Simulation summary

We ran r2SCAN+D3(BJ) on TlSiS3 (P-31m) (biaxially strained by +0.5% in the (0001) plane) and found that its average volume per atom is 22.8 Å³/atom.
We ran r2SCAN+SOC on W3Cu2 (I4/mmm) and found that its average volume per atom is 14.3 Å³/atom.
When CaMgSi2P4 (I-4) is calculated with PBEsol, the average volume per atom is 20.5 Å³/atom.
When AlGaN2 (Pmc2_1) is calculated with PBEsol, the average volume per atom is 10.9 Å³/atom.
When L12 HfPt3 (Pm-3m) (-1.5% biaxial strain in the (001) plane) is calculated with PBEsol, the average volume per atom is 15.6 Å³/atom. In the lab, unstrained HfPt3 (P63/mmc) shows a volume of 15.83 Å³/atom (diffraction).
When Ge3Si (P-6m2) is calculated with PET-MAD-S 1.6 (machine-learned potential), the average volume per atom is 22.2 Å³/atom.
When fcc platinum is calculated with PET-OMAD-S (machine-learned potential), the average volume per atom is 15.0 Å³/atom. In experiments on it, the volume is 15.09 Å³/atom (diffraction).
When Mn2Cd2SSe3 (R3m) is calculated with r2SCAN (remark: not the ground state), the average volume per atom is 21.0 Å³/atom.
We ran r2SCAN on LaAgMgGa4 (P4/mmm) and found that its average volume per atom is 21.3 Å³/atom.
We ran PBEsol on Sn4Si3Ge (Cm) and found that its average volume per atom is 27.3 Å³/atom.
We ran HSE06 on V4NiZn (P4/mmm) and found that its average volume per atom is 12.7 Å³/atom.
When n = 3 Ruddlesden–Popper Sr4Ti3O10 (biaxially strained by +1.6% in the (110) plane) is calculated with rigid-ion Morse (force field), the average volume per atom is 13.1 Å³/atom.
We ran BLYP on TiRh2 (Cmmm) (+0.5% biaxial strain in the (001) plane) and found that its average volume per atom is 15.3 Å³/atom.
We ran r2SCAN+D4 on Cs2KOCl (P4/mmm) and found that its average volume per atom is 34.2 Å³/atom.
We ran r2SCAN-L on HfRu2B2 (I4/mmm) (at 8 GPa) and found that its average volume per atom is 11.8 Å³/atom.
When HgZn3S2Se2 (Pm) (+2% [100] uniaxial strain) is calculated with SOGGA, the average volume per atom is 22.2 Å³/atom.
We ran HSE06 on silica (SiO2) (R32) (under 10 GPa) and found that its average volume per atom is 13.7 Å³/atom. In experiments on SiO2 (P3221) at ambient pressure, the volume is 12.57 Å³/atom (diffraction).
We ran PET-OMAD-S (machine-learned potential) on ZrAuAl (P-6m2) and found that its average volume per atom is 18.2 Å³/atom.
We ran vdW-DF-cx on CsLiCdO2 (P3m1) and found that its average volume per atom is 16.8 Å³/atom.
We ran HSE12 on Mg2ScCu3 (P4/mmm) and found that its average volume per atom is 16.5 Å³/atom.
We ran r2SCAN on Ba2ZnCu (P4/mmm) and found that its average volume per atom is 32.2 Å³/atom.
We ran PBEsol on Ca2Os2SiGeC (Cm) and found that its average volume per atom is 17.4 Å³/atom.
When In2AlP2As (I-4m2) (under 3 GPa) is calculated with r2SCAN, the average volume per atom is 23.7 Å³/atom.
We ran GFN1-xTB (tight binding) on hexagonal diamond silicon (P6_3/mmc) (-0.5% [0001] uniaxial strain) and found that its average volume per atom is 22.0 Å³/atom. In experiments on unstrained Si (Fd-3m), the volume is 20.02 Å³/atom (diffraction).